{"compound": "AgAuCl4", "space_group": "C2/c", "method": "r²SCAN+rVV10", "net moment [μB/atom]": 0.00}
{"compound": "CsHgBr3", "space_group": "Pmm2", "method": "r²SCAN+rVV10", "change of the mean refractive index with pressure [10⁻³ per GPa]": 50.87, "largest stress-optic coefficient [per TPa]": 65.2, "largest acousto-optic figure of merit for longitudinal sound [10⁻¹⁵ s³/kg]": 119.79, "largest Brillouin figure n⁷p²/ρv [10⁻⁹ m² s/kg]": 992.3}
{"compound": "ZrGeTe3Se", "space_group": "P21/m, No. 11", "method": "r²SCAN+rVV10", "density-of-states mass of the electrons [mₑ]": 0.61, "electron mass in the lightest direction [mₑ]": 0.36, "electron mass in the heaviest direction [mₑ]": 0.50, "electrons' distance to the next band at their edge [eV]": 0.70, "density-of-states mass of the holes [mₑ]": 0.90, "hole mass in the lightest direction [mₑ]": 0.28}
{"compound": "NaSnP", "space_group": "P63mc, No. 186", "method": "an independent-particle absorption spectrum (r²SCAN, shifted to HSE06's gap)", "remark": "by direct transitions alone, 0.85 eV above the indirect gap", "photon energy at which absorption reaches 1 per μm [eV]": 1.89}
{"compound": "RbInBr2F2", "space_group": "P4/mmm", "method": "a learned potential, on slabs that it relaxed and DFT didn't", "mean surface energy of the equilibrium shape, from slabs that a learned potential relaxed and DFT didn't [J/m²]": 0.26, "share of the equilibrium shape on its main form of face, from slabs that a learned potential relaxed and DFT didn't [%]": 35, "flatness of the equilibrium shape, from slabs that a learned potential relaxed and DFT didn't": 1.17, "elongation of the equilibrium shape, from slabs that a learned potential relaxed and DFT didn't": 1, "sphericity of the equilibrium shape, from slabs that a learned potential relaxed and DFT didn't": 0.89}
{"compound": "HAsO2", "space_group": "P21, No. 4", "method": "HSE06 hybrid DFT", "calculated least direct gap [eV]": 5.36}
{"compound": "CdZn4Se5", "space_group": "I-4m2", "method": "HSE06 hybrid DFT", "calculated least direct gap [eV]": 2.11, "expt.": "Cd0.2Zn0.8Se (alloy, zincblende, F-43m): band gap 2.37 eV (film, 300 K, spectroscopic ellipsometry)"}
{"compound": "PtI4", "space_group": "C2/c, No. 15", "method": "rev-vdW-DF2", "net moment [μB/atom]": 0.00}